DFT results

Experimentally, Ga2Se3 (β, Cc) has a band gap of 1.96 eV (300 K, indirect, electroabsorption). According to HSE06, gallium(III) selenide (P3̄m1) has a computed band gap of 0.14 eV. At the r²SCAN+rVV10 level, the SrSnS₃ (010) surface (Pnma) (atoms: as cut) shows a semilocal ionisation energy of 4.86 eV and a semilocal electron affinity of 3.78 eV. According to r²SCAN, the Y₂MnSi₂ (201̄) surface (C2/m) has a surface energy of 1.16 J/m2. In the lab, MnSn(BO3)2 (R-3) shows a saturation moment per atom of 0.502 μB (powder, in a saturating field, 1.8 K, saturation magnetization in fields up to 14 T). At the HSE06 level, MnSn(BO₃)₂ (R3̄) shows a largest atomic moment of 4.34 μB, a magnetisation of 0.00 T and a lead of parallel spins over the best other order of -1 meV per magnetic atom. At the r²SCAN level, CuZnAuSiTeSe₂S (P2₁) shows a density of 5.95 g/cm³, an energy above competing phases of 135 meV/atom and a cohesive energy of 3.31 eV/atom. At the HSE06 level, Ba₂Nb₂TeO₁₀ (Pbca) shows a computed band gap of 4.98 eV. According to r²SCAN, Sr6Si2O (P21/c) has a shear modulus of 20 GPa and a Young's modulus of 49 GPa. According to r²SCAN, the bilayer ruthenate Ca₃Ru₂O₇ (100) surface has an adsorption energy of H by r2SCAN of -0.43 eV, an adsorption energy of S by r2SCAN of -0.01 eV and an adsorption energy of H less that of S by r2SCAN of -0.42 eV. Experiment gives FeSe2 (Pnnm) a volume of 16.48 Å³/atom (50 K, diffraction). According to r²SCAN, FeSe2 (Pa-3) has a volume of 16.0 Å³/atom. According to r²SCAN, V15CuC8 (Cm) has a computed band gap of 0.00 eV. According to r²SCAN, BiMoO₄ (P2/c) has a bulk modulus of 150 GPa. According to HSE06, TlTiTaO₅ (Pnma) has a volume of 14.7 Å³/atom. According to HSE06, CuZn2GaS4 (I-42m) has a computed least direct gap of 2.69 eV. At the a search for hops corrected in HSE06 (with a learned potential, which alone relaxed some or all structures) level, alpha-Ga₄GeO₈ shows a migration barrier for interstitial Cu along the easiest path, by HSE06 of 0.11 eV. According to r²SCAN, NbGe (Fm3̄m) (no spin) has a computed band gap of 0.00 eV. At the r²SCAN+rVV10 level, the Ba₃SrRu₂O₉ (010) surface (C2/c) shows an ionization energy of 2.83 eV. According to r²SCAN, CuHg₂AlS₄ (I4̄) has a density of 5.90 g/cm³, an energy above competing phases of 16 meV/atom and a cohesive energy of 3.12 eV/atom. At the r²SCAN level, Sc2CuSi2 (C2/m) (remark: the magnetic order is undecided) shows a largest atomic moment of 0.14 μB, a magnetisation of 0.06 T and a size of the spin polarisation at Fermi level of 36 %. According to r²SCAN+rVV10, RbHg(NO₃)Cl₂ (P6₃/mmc) has a density of 4.44 g/cm³, an energy above competing phases of 1 meV/atom and a cohesive energy of 3.21 eV/atom. According to r²SCAN+rVV10, Sr₂CaF₆ (Immm) has a volume of 15.0 Å³/atom. At the r²SCAN level, Mg₈AuBe₇Si₁₆P₃₂ (I4̄) shows a shear modulus of 48 GPa and a Young's modulus of 122 GPa. At the r²SCAN+rVV10 level, TlUF₆ (Fm3̄m) shows a density of 4.11 g/cm³, an energy above competing phases of 51 meV/atom and a cohesive energy of 5.04 eV/atom. At the r²SCAN level, the (01-12) surface of MgHgO2 (R-3m) shows an ionization energy of 6.06 eV. According to r²SCAN, the Zr₃OsO (130) surface (Cmcm) has a work function of 3.88 eV.